Within DFT-PBEsol, CoNi<sub>2</sub>Cu<sub>2</sub> (space group No. 44) is found to have a net moment of 0.50 μB per atom. SnV2S5Te (space group P3m1) (+1.5% biaxial strain in the (0001) plane, other dimensions held) was studied in HSE06+D3(BJ), where its net moment equals 0.22 μB per atom. Co<sub>3</sub>AlNi<sub>4</sub> (space group No. 10) (constrained to the Co<sub>3</sub>CuNi<sub>4</sub> lattice) was studied in DFT-HSE06, where its net moment equals 1.04 μB per atom. Within DFT (LDA), Sc<sub>2</sub>CuGeO<sub>5</sub> (space group No. 156) is found to have a net moment of 0.01 μB per atom. UAu<sub>4</sub>Al (space group No. 216) was studied in rMS-RPBEl, where its net moment equals 0.48 μB per atom. HfTi<sub>2</sub>VO<sub>8</sub> (space group No. 21) ((100) plane strained biaxially by +0.8%) was studied in SCAN, where its net moment equals 0.08 μB per atom. V3S2Te4 (space group P3m1) was studied in DFT-HSE06, where its net moment equals 0.37 μB per atom. MgGdPd<sub>4</sub>In<sub>2</sub> (space group No. 166) was studied in LDA (VWN), where its net moment equals 0.88 μB per atom. MoNi<sub>3</sub>Ag<sub>4</sub> (space group No. 160) (constrained to the CoNi<sub>3</sub>Ag<sub>4</sub> lattice) was studied in N12, where its net moment equals 0.08 μB per atom. Within r2SCAN-L, SnReS<sub>4</sub> (space group No. 12) (at p = 4 GPa) is found to have a net moment of 0.13 μB per atom. ScFeC<sub>2</sub> (space group No. 38) was studied in DFT (LDA), where its net moment equals 0.16 μB per atom. MgZr<sub>4</sub>Co<sub>5</sub> (space group No. 123) was studied in DFT (LDA) (remark: doubtful), where its net moment equals 0.00 μB per atom. Within DFT-PBEsol, MoO<sub>2</sub> (space group No. 205) (under +1.2% shear between [001] and [110]) is found to have a net moment of 0.61 μB per atom. Within DFT-PBEsol, Co4V2Si3Ge (space group Amm2) (remark: doubtful) is found to have a net moment of 0.01 μB per atom. When UCuAs2 (P4/nmm) is measured, the saturation moment per atom is 0.3175 μB (single crystal, magnetisation). Within DFT-r2SCAN, UCuAs<sub>2</sub> (space group No. 129) is found to have a net moment of 0.58 μB per atom. TiCoGe (space group No. 189) (at p = 10 GPa) was studied in MS1, where its net moment equals 0.32 μB per atom. When Fe2B (CuAl2 type, I4/mcm) is measured, the saturation moment per atom is 1.27 μB. Within DFT-r2SCAN, Fe<sub>2</sub>B (space group No. 140) (spin spiral with a rotation angle of 120°) is found to have a net moment of 0.00 μB per atom. Fe<sub>3</sub>Co<sub>4</sub>Ni<sub>5</sub> (space group No. 25) was studied in TPSS, where its net moment equals 1.46 μB per atom. Ni2GeO4 (space group Fd-3m) (at 7.5 GPa) was studied in DFT-r2SCAN, where its net moment equals 0.57 μB per atom. CrMn<sub>2</sub>Co (space group No. 225) was studied in DFT (LDA) (remark: doubtful), where its net moment equals 1.15 μB per atom. NiO (space group No. 225) was studied in r2SCAN+rVV10 (remark: doubtful), where its net moment equals 1.00 μB per atom. Sc<sub>2</sub>FeCo<sub>3</sub> (space group No. 166) ((0001) plane strained biaxially by -0.8%) was studied in DFT-HSE06, where its net moment equals 0.86 μB per atom. As measured, unstrained CoNi3 (alloy, Fm-3m) has a saturation moment per atom of 0.9625 μB (magnetic induction). Within DFT-PBEsol, CoNi<sub>3</sub> (space group No. 187) ((0001) plane strained biaxially by +1.5%, remaining dimensions unchanged) is found to have a net moment of 0.88 μB per atom. Within MS-PBEl, VHf<sub>2</sub>SSe<sub>5</sub> (space group No. 8) is found to have a net moment of 0.12 μB per atom. Within DFT (LDA), Co<sub>5</sub>Ge (space group No. 164) is found to have a net moment of 1.14 μB per atom. Within LAK, Rb<sub>2</sub>MoOCl<sub>5</sub> (space group No. 107) is found to have a net moment of 0.11 μB per atom. Within DFT-r2SCAN, Co<sub>6</sub>AlGa (space group No. 123) ((110) plane strained biaxially by -0.75%) is found to have a net moment of 1.18 μB per atom. Am2O2BrCl (space group P4mm) (+3% biaxial strain in the (100) plane) was studied in DFT-r2SCAN, where its net moment equals 2.00 μB per atom. W<sub>2</sub>FeB<sub>2</sub> (space group No. 127) was studied in PBEsol+SOC, where its net moment equals 0.33 μB per atom. Within OFR2, Li7Mn5O12 (space group P2/m) is found to have a net moment of 0.50 μB per atom. Within HSEsol, Pt4NiHg (space group P4/mmm) is found to have a net moment of 0.31 μB per atom. Within DFT-r2SCAN, BaCu<sub>3</sub>O<sub>4</sub> (space group No. 65) (+1.5% uniaxial strain parallel to [001]) (remark: doubtful) is found to have a net moment of 0.12 μB per atom.